Calculated properties

Crystal	Symmetry	Theory	Remark	Result	measured
YCrO4	I41/amd	B3LYP	-	cell volume per atom 13.4 Å3/atom	volume = 13.17 Å³/atom (diffraction)
C15 YIr2	Fd-3m	SCAN	-	ΔH<sub>f</sub> -0.96 eV per atom	formation enthalpy = -178.2 kJ/mol (powder, direct synthesis calorimetry at 1473 K)
Ca<sub>2</sub>Ge (dicalcium germanide)	Pnma	PBEsol	-	ΔH<sub>f</sub> -0.65 eV per atom	-
Mn<sub>3</sub>Ta<sub>2</sub>O<sub>8</sub>	I4<sub>1</sub>/a	HSE06+D3	D3 may have made this false; in its own antiferromagnetic order	magnetization M 0.00 Bohr magnetons per atom	-